Calculated properties

* Ge₂As₂Te₅ [No. 164], (0001)-plane biaxial strain: -2%: rev-vdW-DF2 unit-cell parameter a 4.066 Å, c 17.06 Å, mass density 6.343 g/cm3, average distance from each atom to its closest neighbor 2.892 Å, shortest bond length from Ge to its first coordination sphere 2.933 Å, maximum first-shell Ge–neighbour separation r_max 2.961 Å; vs measured: unstrained Ge2As2Te5 (trigonal, P-3m1): a = 4.084, c = 17.01 Å, density 6.3 g/cm³ (X-ray density)
* ordered Ge₀.₇₅Si₀.₂₅ [No. 166], (0001)-plane biaxial strain: +2%: DFT (PBEsol) unit-cell parameter a 4.045 Å, c 38.52 Å, mass density 4.491 g/cm3, average distance from each atom to its closest neighbor 2.432 Å, shortest bond length from Ge to its first coordination sphere 2.408 Å, maximum first-shell Ge–neighbour separation r_max 2.470 Å
* alumotantite (aluminum orthotantalate), uniaxially strained by -2% along [010]: DFT (PBEsol) unit-cell parameter a 4.507 Å, unit-cell parameter b 11.07 Å, c 4.789 Å, mass density 7.558 g/cm3, average distance from each atom to its closest neighbor 1.888 Å, shortest bond length from Ta to its first coordination sphere 1.915 Å; vs measured: AlTaO4 (Pbcn): a = 4.473, b = 11.308, c = 4.775 Å (diffraction, on the paper's own axes); unstrained AlTaO4 (alumotantite, Pbcn): density 7.47 g/cm³
* ordered Zn₀.₂₅Cd₀.₂₅Hg₀.₅S₀.₅Te₀.₅ [No. 156], (0001)-plane biaxial strain: -1%: DFT-LDA unit-cell parameter a 4.206 Å, c 28.14 Å, mass density 6.918 g/cm3, average distance from each atom to its closest neighbor 2.497 Å, shortest bond length from S to its first coordination sphere 2.293 Å, maximum first-shell S–neighbour separation r_max 2.568 Å
* Sr₂PdHgO₄ [No. 123]: DFT (PBEsol) unit-cell parameter a 3.887 Å, c 9.369 Å, mass density 6.409 g/cm3, average distance from each atom to its closest neighbor 2.140 Å
* ordered YRe₂Si₀.₅Ge₀.₅C [No. 38], under 12 GPa pressure: r2SCAN meta-GGA unit-cell parameter a 7.241 Å, unit-cell parameter b 3.874 Å, c 10.72 Å, mass density 11.56 g/cm3, average distance from each atom to its closest neighbor 2.176 Å, shortest bond length from C to its first coordination sphere 1.912 Å
* LaNi₆Si₄ [No. 187]: DFT (PBE) unit-cell parameter a 6.663 Å, c 3.780 Å
* TiNbAl₆ [No. 12], (100)-plane biaxial strain: -2%: DFT-LDA unit-cell parameter a 9.362 Å, unit-cell parameter b 3.710 Å, c 7.427 Å, mass density 4.246 g/cm3, average distance from each atom to its closest neighbor 2.618 Å, shortest bond length from Ti to its first coordination sphere 2.605 Å